Computed values

Tl₂Hg₃Se₄ [C2/c] by HSE06 hybrid DFT → calculated smallest direct gap 1.91 eV, bandgap calculated with spin–orbit coupling (SOC) 1.75 eV [experimental value: optical gap 1.57 eV (at an unstated temperature)]
C₃O₃N₃Cl₃ [C2/c] by HSE06+D3 → calculated smallest direct gap 5.03 eV, density 1.99 g cm⁻³